First-principles data

With PBEsol, we obtain for the W-Fe-Ni compound WFe2Ni (P4/mmm, #123) a bulk elastic modulus of 238 GPa.

With PET-OMat-S (machine-learned potential), we obtain for cobalt molybdenum nitride (CoMoN2) (P63mc, #186) a bulk elastic modulus of 204 GPa.

Calculations on Al3As2Sb (Cmc21) with PBEsol yield a bulk elastic modulus of 65 GPa.

Calculations on LaCuRhGe2 (I-4m2) with PBEsol yield a bulk elastic modulus of 118 GPa.

Calculations on ZnCd5Se2Te4 (P3m1, #156) with PET-OMat-S (machine-learned potential) yield a bulk elastic modulus of 38 GPa.

With Stillinger-Weber (force field), we obtain for ordered Cd0.25Zn0.75Se0.5Te0.5 (R3m, #160) a bulk elastic modulus of 66 GPa.

Calculations on SrNi2Si2N (I4/mmm, #139) with HSE06 yield a bulk elastic modulus of 134 GPa.

With r2SCAN, we obtain for SnZrICl5 (P1, #1) a bulk elastic modulus of 11 GPa.

Calculations on the Ag-Sn compound Ag2Sn3 (P-3m1, #164) with HSEsol yield a bulk elastic modulus of 67 GPa.

Calculations on CrPbS2 (R-3m) with PBEsol yield a bulk elastic modulus of 69 GPa.

Calculations on YLu3C2F4 (Cm, #8) with PBEsol yield a bulk elastic modulus of 30 GPa.

Calculations on CaV2O6 (C2/m) with PBEsol yield a bulk elastic modulus of 28 GPa. Measurements on CaV2O6 (C2/m) find a bulk modulus of 49.1 GPa (powder, high-pressure synchrotron X-ray diffraction).

Calculations on LaPtC2 (Amm2) with PBEsol yield a bulk elastic modulus of 150 GPa.

With HISS, we obtain for ordered Cd0.75Hg0.25Se0.25Te0.75 (R3m, #160) a bulk elastic modulus of 46 GPa.

With HSE06, we obtain for the Zr-In-Zn compound ZrIn2Zn (I4/mmm, #139) a bulk elastic modulus of 88 GPa.

Calculations on Li2RaSiSe4 (I-42m, #121) with PET-MAD-S 1.6 (machine-learned potential) yield a bulk elastic modulus of 41 GPa.

Calculations on cobalt rhodium oxide (CoRh3O8) (R-3m, #166) with rVV10 (remark: doubtful) yield a bulk elastic modulus of 81 GPa.

With PET-MAD-S 1.6 (machine-learned potential), we obtain for ordered Ba0.5Sr0.5Cu (P4/mmm, #123) a bulk elastic modulus of 26 GPa.

With PET-OMat-S (machine-learned potential), we obtain for zirconium platinum silicide (ZrPt3Si2) (P6/mmm, #191) a bulk elastic modulus of 186 GPa.

Calculations on Sc2In3Ga3N8 (P3m1) with PET-OMAD-S (machine-learned potential) yield a bulk elastic modulus of 148 GPa.

With HSE06, we obtain for Nb6RuAu (Pm-3) a bulk elastic modulus of 220 GPa.

Calculations on D022 WNi3 with GAM yield a bulk elastic modulus of 230 GPa.

With SevenNet-0 (machine-learned potential), we obtain for titanium nickel silicide (TiNiSi4) (P4/mmm, #123) a bulk elastic modulus of 136 GPa.

With SevenNet-0 (machine-learned potential), we obtain for gallium selenide (Ga2Se5) (I4/m, #87) a bulk elastic modulus of 19 GPa.

With PBEsol, we obtain for Nb2Ru (P-3m1) a bulk elastic modulus of 236 GPa.

Calculations on the Ta-Pt compound TaPt (P4/mmm, #123) with WC yield a bulk elastic modulus of 280 GPa.

Calculations on Ta6Cr2FeCo3 (Immm) with SevenNet-l3i5 (machine-learned potential) yield a bulk elastic modulus of 212 GPa.

Calculations on the La-Ag-Mg-In compound LaAgMg4In (P4/mmm, #123) with PET-OMAD-S (machine-learned potential) yield a bulk elastic modulus of 46 GPa.

Calculations on indium bismuth antimonide (In2BiSb) (P-4m2, #115) with PET-OMAD-S (machine-learned potential) yield a bulk elastic modulus of 36 GPa.

With PET-OMat-S (machine-learned potential), we obtain for Mn3CoNi2 (Pmmm) (remark: not the ground state) a bulk elastic modulus of 51 GPa.

Calculations on Hg3SSe2 (Cmc21) with PET-MAD-S 1.6 (machine-learned potential) yield a bulk elastic modulus of 49 GPa.

With PET-OMAD-S (machine-learned potential), we obtain for sodium iridium sulfide (NaIrS2) (P63/mmc, #194) a bulk elastic modulus of 76 GPa.